{"formula": "Hf2Se3S", "sg": "P-3m1", "observed": "Hf2Se3S (alloy, P-3m1): band gap 1.35 eV (300 K, optical absorption edge)", "xc": "HSE06@PBE", "theoretical bandgap energy [eV]": 1.10}
{"formula": "rhombohedral LiCrSSe", "sg": "R3m", "xc": "AM05", "net spin moment [μB/atom]": 0.75}
{"formula": "cubic NiPdSi", "sg": "F-43m", "case": "(110) surface plane, 5.9 Å film", "xc": "PET-OMat-S (machine-learned potential)", "surface energy σ [J m-2]": 1.31}
{"formula": "rhombohedral Al₂O₃", "sg": "R-3", "case": "(11-20) surface plane, 7.2 Å film", "observed": "Al2O3 (amorphous): electron affinity 3 eV", "xc": "DFT-LDA", "electron affinity [eV]": 4.19}
{"formula": "hexagonal SnO₂", "sg": "P6₃mc", "case": "2D sheet, 5 layers", "observed": "SnO2 (P42/mnm): ionisation energy 8.6 eV", "xc": "DFT-LDA", "remark": "doubtful", "ionization energy [eV]": 8.78}
{"formula": "CaBe2As2", "sg": "P-3m1", "xc": "WC", "theoretical smallest valence-to-conduction band gap at the same k-point [eV]": 1.319}
{"formula": "YCu", "case": "(110) thin film, about 7 Å thick", "xc": "DFT (PBE)", "a-axis lattice constant [Å]": 3.481, "unit-cell parameter b [Å]": 4.923, "mean NN distance [Å]": 2.930, "thickness between the outermost atoms [Å]": 4.915}
{"formula": "orthorhombic Ba₂Sn", "sg": "Pnma", "case": "In replacing Sn (In(Sn)), 1 in 8", "xc": "DFT (PBEsol)", "remark": "doubtful", "total spin moment per cell [μB]": 0.230, "highest spin moment of any atom [μB]": 0.029}
{"formula": "orthorhombic Zn₃SeTe₂", "sg": "Cmc2₁", "case": "neutral Zn-site vacancy (V(Zn)) (site 1 of 3), 24-atom cell", "xc": "DFT (PBE)", "remark": "doubtful", "total spin moment per cell [μB]": 0.357, "highest spin moment of any atom [μB]": 0.065}
{"formula": "rhombohedral Al₃InN₂P₂", "sg": "R3m", "xc": "DFT-LDA", "density ρ [g/cm^3]": 3.780, "mean NN distance [Å]": 2.054, "a-axis lattice constant [Å]": 7.003, "lattice constant c [Å]": 17.73, "average distance from Al to the nearest atom [Å]": 1.949, "average distance from In to the nearest atom [Å]": 2.210}
{"formula": "HfZrO4", "sg": "Pmmn", "case": "(100) surface, 7.1 Å film", "xc": "DFT-LDA", "ionization energy [eV]": 6.15}
{"formula": "tetragonal ordered ZnSe₀.₅Te₀.₅", "sg": "P-4m2", "xc": "DFT (PBEsol)", "a-axis lattice constant [Å]": 4.147, "lattice constant c [Å]": 5.843}
{"formula": "orthorhombic Ca₂Ge", "sg": "Pnma", "case": "As replacing Ge (As(Ge)), 25% As", "xc": "DFT-LDA", "theoretical widest gap in the density of states around E_F [eV]": 0.553, "theoretical HOMO-LUMO energy gap ΔE_HL [eV]": 0.000}
{"formula": "cubic ZrPtGe", "sg": "F-43m", "case": "(110) surface plane, 6.5 Å film", "xc": "DFT (PBEsol)", "surface energy σ [J m-2]": 2.12}
{"formula": "rock-salt MgO", "case": "(001) surface plane, 8.5 Å film", "observed": "surface energy 1.2 J/m² ((001) face, extrapolated to 0 K, cleavage or contact angle)", "xc": "LDA (VWN)", "remark": "doubtful: it includes the strain energy of another functional's geometry", "surface energy σ [J m-2]": 1.24}
{"formula": "cubic CaZnMn₄Se₈", "sg": "F-43m", "xc": "DFT (PBEsol)", "remark": "not the ground state", "DOS within ~0.4 eV of E_F [states/eV per atom]": 0.529, "spin polarization near E_F [%]": 53.01, "highest spin moment of any atom [μB]": 3.730}
{"formula": "orthorhombic TaNb₂N₃", "sg": "Amm2", "case": "S replacing N (S(N)) (next to 2 Nb and 4 Ta), 16.7% S", "xc": "DFT-LDA", "DOS within ~0.4 eV of E_F [states/eV per atom]": 0.189}
{"formula": "cubic LiIrGa₂", "sg": "Fm-3m", "case": "Sn replacing Ga (Sn(Ga)), 1 in 16", "xc": "DFT (PBEsol)", "DOS within ~0.4 eV of E_F [states/eV per atom]": 0.385}
{"formula": "beta-BiI", "observed": "volume 39.78 Å³/atom (diffraction)", "xc": "r2SCAN+D3(BJ)", "cell volume per atom [A^3/atom]": 40.9}
{"formula": "trigonal In₂AlP₂As", "sg": "P3m1", "xc": "DFT (PBEsol)", "cell volume per atom [A^3/atom]": 24.5}
{"formula": "orthorhombic Ti₃MoN₂", "sg": "Imm2", "case": "(010) surface plane, 6.2 Å film", "xc": "DFT (r2SCAN)", "mean NN distance [Å]": 2.014, "slab thickness between the outermost nuclei [Å]": 4.401, "closest atom–atom distance [Å]": 1.944}
{"formula": "trigonal In₃SbBi₂", "sg": "P3m1", "case": "neutral Bi-site vacancy (V(Bi)) (site 1 of 2), 24-atom cell", "xc": "DFT (PBEsol)", "DOS within ~0.4 eV of E_F [states/eV per atom]": 0.286}
{"formula": "rhombohedral Zn₂PBr", "sg": "R3m", "case": "2D sheet, 2 layers", "xc": "DFT (r2SCAN)", "ionization energy [eV]": 4.21}
{"formula": "alpha-VSO₅", "case": "neutral O-site vacancy (v(O)) (1-fold site), 28-atom cell, from the pure elements", "xc": "DFT (PBEsol)", "E_form [eV]": 3.15}